Computed values

| Compound | Space group | Functional | Volume [Å³/atom] | measured |
|---|---|---|---|---|
| Au4MnSe4 | I-42m | DFT (r2SCAN) | 24 | - |
| trigonal Li₃AgLu₄Se₈ | P-3m1 | optPBE-vdW | 23 | - |
| Ca3SeO6 | R-3 | hybrid DFT (HSE06) | 12 | - |
| monoclinic SrGeP₂O₈ | C2/m | LAK | 12 | SrGeP2O8 (C2/c): volume = 12.17 Å³/atom (293 K, diffraction) |